DFT results

* Ga2PAs, film, in (100) orientation,, about 8 Å thick ({11-20} on the underlying hexagonal axes), with N for the outermost As: HSE06@PBE electron affinity χ 3.78 eV
* ε-indium monoselenide, 2D sheet, 1 layer: DFT (LDA) electron affinity χ 4.72 eV [measured: InSe (layered, R3m): electron affinity = 4.45 eV (few layers)]
* bismuth telluride (Bi2Te3) (space group R-3m, No. 166), 2D sheet, 3 layers: r²SCAN+D4 electron affinity χ 4.35 eV [measured: Bi2Te3 (R-3m): electron affinity = 5.2 eV]
* Ga3PAs2 (space group Imm2, No. 44), (100) facet, 6.0 Å film: revPBE electron affinity χ 4.55 eV
* GaAl2Sb2As (space group Imm2, No. 44), (100) facet, 6.4 Å film: r²SCAN+D3(BJ) electron affinity χ 4.80 eV
* TaNbSe2S2I4, 2D sheet: LDA+SOC electron affinity χ 3.95 eV
* 2H delafossite copper indium oxide, (11-20) facet, 4.9 Å film: DFT (PBE) electron affinity χ 4.09 eV
* Cd2SSe (space group P3m1, No. 156), (11-20) facet, 6.4 Å film: DFT (PBE) electron affinity χ 4.13 eV
* HfSnO4 (space group Cmmm, No. 65), (100) facet, 10.2 Å film: DFT (PBEsol) electron affinity χ 6.16 eV
* C (space group Fd-3m), (110) surface, 3.8 Å film, hydrogen-capped: DFT (PBE) electron affinity χ 1.10 eV
* aluminum antimonide (AlSb), (110) facet, 8.8 Å film: DFT (r2SCAN) electron affinity χ 4.04 eV [measured: electron affinity = 3.6 eV ((110) face, photoelectric threshold minus the band gap)]
* wurtzite ZnS (space group P63mc), (11-20) surface, 9.5 Å film: DFT (PBE) electron affinity χ 3.46 eV [measured: ZnS (zincblende, F-43m): electron affinity = 3.9 eV]
* rock-salt barium oxide, (001) facet, 16.8 Å film: DFT (PBE) electron affinity χ 1.00 eV [measured: BaO (Fm-3m): electron affinity = 0.6 eV (approximate, oxide cathode, photoemission and absorption thresholds)]
* In4Ga2TeSe5 (space group Cm), sheet, 2 layers: r²SCAN+rVV10 (remark: doubtful) electron affinity χ 4.40 eV
* Ga3P2As (space group Imm2, No. 44), (010) facet, 11.7 Å film: DFT (LDA) electron affinity χ 4.37 eV
* M'-YTaO4 (space group P2/c), (010) surface, 16.6 Å film: DFT (PBEsol) electron affinity χ 3.58 eV
* aluminum nitride (AlN), film, in (110) orientation,, about 11 Å thick, with Ga for the outermost Al: rSCAN electron affinity χ 3.42 eV
* rutile-type zirconia, (001) facet, 4.8 Å film: DFT (PBEsol) electron affinity χ 2.16 eV [measured: ZrO2 (phase not stated): electron affinity = 2.07 eV]
* indium antimonide (InSb), (110) facet, 11.5 Å film: revPBE electron affinity χ 3.57 eV [measured: electron affinity = 4.59 eV (single crystal, (110) face, photoelectric threshold minus gap)]
* SnGeO4 (space group Cmmm, No. 65), (010) facet, 10.0 Å film: vdW-DF2 electron affinity χ 6.73 eV
* LuScAlN3 (space group Imm2), (010) surface, 6.8 Å film: DFT (LDA) electron affinity χ 3.38 eV
* GaAl3N4 (space group P3m1, No. 156), (11-20) facet, 7.8 Å film: PBE0@PBE electron affinity χ 2.54 eV
* bismuth telluroiodide (BiTeI) (space group P3m1, No. 156), 2D sheet, 2 layers: r²SCAN+SOC (remark: doubtful) electron affinity χ 5.57 eV
* potassium chloride (KCl), (001) facet, 6.2 Å film: PBE+D3(BJ) electron affinity χ 1.24 eV [measured: KCl (Fm-3m): electron affinity = 0.6 eV (published photoelectric threshold minus luminescence-excitation gap)]
* InGaSb2 (space group P3m1, No. 156), (11-20) facet, 6.8 Å film: hybrid DFT (HSE06) electron affinity χ 4.19 eV
* chalcopyrite silver aluminum selenide, (110) facet, 8.5 Å film: DFT (r2SCAN) electron affinity χ 3.84 eV
* Sc4AlN5 (space group I4/mmm, No. 139), (110) facet, 4.5 Å film: DFT (LDA) electron affinity χ 2.94 eV
* B2AsSb (space group P3m1, No. 156), (11-20) facet, 3.6 Å film: DFT (PBE) electron affinity χ 4.27 eV
* W2S3Se (space group Cm, No. 8), 2D sheet, 2 layers: HSE06@PBE (remark: doubtful) electron affinity χ 4.00 eV
* Ge5STe4 (space group Cm, No. 8), (010) facet, 4.1 Å film: hybrid DFT (HSE06) electron affinity χ 3.86 eV
* YSc4N5 (space group C2/m, No. 12), (100) facet, 9.4 Å film: DFT (PBE) electron affinity χ 3.13 eV
* wurtzite aluminum phosphide (space group P63mc, No. 186), (11-20) facet, 7.7 Å film: r²SCAN+D3(BJ) electron affinity χ 3.95 eV